Computed values

SC16 GaAs, Br dopant on an As site, 1 in 16 / HSE / calculated widest gap near the Fermi level 0.474 eV / calculated gap between filled and empty levels 0.474 eV [observed: undoped GaAs (zincblende, F-43m): band gap = 1.42 eV (300 K, spectroscopic ellipsometry)]
L12 Fe$_{3}$Ga in No. 221 / PBEsol+DMFT / largest lasting moment of a d shell in the paramagnet 1.655 μB / largest instantaneous moment of a d shell 2.259 μB
SrAuBiSe$_{3}$ in No. 11, neutral Bi-site vacancy, 24-atom cell / HSE / calculated gap between filled and empty levels 0.000 eV
CaNiN in P42/mmc, Co substituting for Ni, 1 in 8 / GGA-PBEsol (remark: doubtful) / net spin moment of the cell 0.699 μB
LaRhGa(11$\bar{2}$0) in No. 194, 8.7 Å film / HSE (remark: doubtful: it includes the strain energy of another functional's geometry) / surface energy 1.11 J/m²
Sc$_{2}$S$_{2}$Se in No. 71 / MACE-MPA-0 (machine-learned potential) / shear modulus (Hill average) 33.52 GPa / Young's modulus (Hill average) 81.42 GPa / Poisson's ratio (Hill average) 0.214 / longitudinal speed of sound in a polycrystal 5.220 km/s / transverse speed of sound in a polycrystal 3.147 km/s / elastic Debye temperature 365.0 K
Mn2IrAl in F-43m, (110) surface, 4.1 Å film / PBEsol+SOC / work function 4.24 eV
Au3In3Sb in R-3 / HSE (remark: doubtful: it includes the strain energy of another functional's geometry) / formation energy -0.09 eV per atom
Ga$_{2}$S$_{2}$Te(010) in No. 9, 10.4 Å film / LDA / calculated band gap 0.69 eV
Au9Sn in C2/m, (010) surface, 4.2 Å film / r²SCAN / mean distance to the nearest neighbour 2.809 Å / distance between the film's outermost nuclei 2.248 Å / shortest distance between two atoms 2.790 Å
Au$_{3}$Sn$_{2}$(010) in No. 43, 3.5 Å film / r²SCAN / mean distance to the nearest neighbour 2.695 Å / distance between the film's outermost nuclei 2.571 Å / shortest distance between two atoms 2.679 Å
Pb$_{3}$SeTe$_{2}$ in No. 59 / rSCAN (remark: doubtful: it includes the strain energy of another functional's geometry) / formation energy -0.55 eV per atom